Calculated properties

CoMo$_{3}$ [Pm-3n] was studied in MACE-MPA-0 (machine-learned potential), where its polycrystalline longitudinal sound velocity equals 6.227 km/s, its polycrystalline transverse sound velocity equals 3.042 km/s and its θ$_{D}$ from the mean sound velocity equals 415.6 K.
Ba$_{2}$NaSr [P4mm] was studied in GGA-PBEsol, where its density equals 3.053 g/cm³, its nearest-neighbor distance averaged over all atoms equals 3.974 angstrom, its lattice constant a equals 4.445 angstrom, its unit cell dimension c equals 10.61 angstrom and its mean distance d$_{avg}$ of the 14 nearest atoms from the Na site equals 4.250 angstrom.
LiScNiSi [F-43m] (+2.4% biaxial strain in the (001) plane) was studied in rev-vdW-DF2, where its strain energy per atom equals 9.078 meV atom⁻¹ and its avg. in-plane stress (+ = tension) equals 4.540 GPa.
Al$_{2}$NiSrZn [I4mm] was studied in r2SCAN-L, where its atomic volume equals 19.2 Å3/atom.
BaCaNi2Ru2Ge4 [C222] was studied in MACE-MPA-0 (machine-learned potential), where its polycrystalline transverse sound velocity equals 2.229 km/s and its θ$_{D}$ from the mean sound velocity equals 276.1 K.
LuO$_{8}$ScV$_{2}$ [I-4m2] was studied in HISS, where its conduction-band effective mass equals 1.06 m_e.
Within evGW0@PBEsol, AlGeNaO$_{4}$ [I-4] (constrained to the NaGaGeO$_{4}$ lattice) is found to have a computed direct band gap of 7.521 eV.
3C-carborundum [F-43m] was studied in HSE, where its computed bandgap equals 2.32 eV. In experiments on SiC (F-43m), the band gap is 2.3 eV.
Within GGA-PBEsol, cadmium silicon diphosphide [I-42d] ((001) biaxial strain, ε = -1.5%) is found to have a computed bandgap of 1.41 eV. When unstrained CdSiP2 (chalcopyrite, I-42d) is measured, the band gap is 2.2 eV (298 K).
Within TASK, Br$_{6}$Li$_{2}$Te [R-3] is found to have a directionally averaged hole effective mass (harmonic mean) of 3.457 m_e.
Y2SiS [P4/mmm] was studied in HSEsol, where its lowest q = 0 optical phonon frequency ν$_{opt}$ (minus sign if imaginary) equals 113.4 cm⁻¹.
Within OFR2, L12 TiPd3 [Pm-3m] (+1.5% biaxial strain in the (111) plane) is found to have a ⟨v$_{F}$⟩ of 2.170 10⁵ m/s, a strain energy per atom of 7.661 meV atom⁻¹ and an avg. in-plane stress (+ = tension) of 5.621 GPa.
Within r2SCAN+D3(BJ), CsRbIn2O2 [Cm] (remark: doubtful: it includes the strain energy of another functional's geometry) is found to have a formation energy per atom of -1.26 eV atom⁻¹.
Within MACE-MPA-0 (machine-learned potential), Bi3O4I [P4/mmm] is found to have a formation energy per atom of -1.33 eV atom⁻¹.
BiO$_{12}$Sc$_{6}$Y [R-3] was studied in HSEsol, where its θ$_{D}$ from the mean sound velocity equals 539.9 K.
Within BLYP, CmNi2 [Fd-3m] is found to have a magnetic moment of 0.00 μB per atom.